DFT results

Compound & Symmetry & Case & Method & Remark & Result & measured \\
\hline
C$_{10}$H$_{4}$Br$_{4}$N$_{2}$ & No. 9 & - & r2SCAN+D3(BJ) & - & lattice constant a 8.075 Å; lattice constant b 20.41 Å; lattice constant c 8.269 Å; density 2.580 g/cm³; mean distance to the nearest neighbour 1.348 Å; β of the conventional cell 117.0 ° & a = 8.111, b = 20.376, c = 8.266 Å (110 K, X-ray diffraction, on the paper's own axes) \\
O6 Sn1 Y2 Zn1 & No. 12 & - & r2SCAN & - & lattice constant a 9.829 Å; lattice constant b 5.524 Å; lattice constant c 5.453 Å; density 6.113 g/cm³; mean distance to the nearest neighbour 2.074 Å; β of the conventional cell 122.8 ° & - \\
ruthenium tetroxide (RuO$_{4}$) & No. 15 & -2% biaxial strain in the (100) plane & r2SCAN+D3(BJ) & - & lattice constant a 9.195 Å; lattice constant b 4.221 Å; lattice constant c 8.105 Å; density 3.878 g/cm³; mean distance to the nearest neighbour 1.688 Å; shortest distance from Ru to its first shell of neighbours 1.688 Å & unstrained RuO4 (monoclinic, C2/c): density 3.29 g/cm³ (298 K) \\
S3 Se2 Sn3 Te1 & No. 156 & +1.6% biaxial strain in the (0001) plane & r2SCAN+D3(BJ) & - & lattice constant a 3.839 Å; lattice constant c 18.31 Å; density 5.242 g/cm³; mean distance to the nearest neighbour 2.685 Å; shortest distance from Te to its first shell of neighbours 2.894 Å; longest distance from Te to its first shell of neighbours 2.894 Å & - \\
Ge8 Pd3 Pt3 & No. 10 & P2/m order with 100% unlike pairs & r2SCAN & - & lattice constant a 6.852 Å; lattice constant b 3.975 Å; lattice constant c 9.292 Å; density 10.06 g/cm³; mean distance to the nearest neighbour 2.546 Å; β of the conventional cell 104.3 ° & - \\
Sb2RuFeO6 & Cm & -4.5% uniaxial strain along [100] & r2SCAN & - & lattice constant a 5.543 Å; lattice constant b 5.768 Å; lattice constant c 8.209 Å; density 6.286 g/cm³; mean distance to the nearest neighbour 1.984 Å; shortest distance from Ru to its first shell of neighbours 2.007 Å & - \\
N6 Ta1 Ti1 Zr4 & No. 38 & - & r2SCAN & - & lattice constant a 5.444 Å; lattice constant b 3.110 Å; lattice constant c 16.16 Å; density 8.227 g/cm³; mean distance to the nearest neighbour 2.222 Å & - \\
MoMn3Pd12 & P4/mmm & at 1.5 GPa & PBEsol & - & lattice constant a 3.855 Å; lattice constant c 15.42 Å; density 11.15 g/cm³; mean distance to the nearest neighbour 2.702 Å; shortest distance from Mo to its first shell of neighbours 2.705 Å; longest distance from Mo to its first shell of neighbours 2.726 Å & - \\
As17 Ni6 Tb6 & No. 217 & - & PBE & - & lattice constant a 10.43 Å & - \\
CuAsSe4 & C2/m & - & PBEsol & - & lattice constant a 11.53 Å; lattice constant b 3.757 Å; lattice constant c 6.441 Å; density 6.501 g/cm³; mean distance to the nearest neighbour 2.530 Å; β of the conventional cell 123.7 ° & - \\
Mg4 Sn3 & No. 71 & at 2 GPa & r2SCAN & doubtful: the k-mesh, or the interpolation on it, may be too coarse & lattice constant a 3.231 Å; lattice constant b 4.285 Å; lattice constant c 22.67 Å; shortest distance from Mg to its first shell of neighbours 3.047 Å; longest distance from Mg to its first shell of neighbours 3.292 Å & - \\
Sc2GeO4 & R-3m & at 4.5 GPa & r2SCAN & - & lattice constant a 3.214 Å; lattice constant c 28.82 Å; density 4.376 g/cm³; mean distance to the nearest neighbour 2.138 Å; shortest distance from O to its first shell of neighbours 1.995 Å; longest distance from O to its first shell of neighbours 2.351 Å & - \\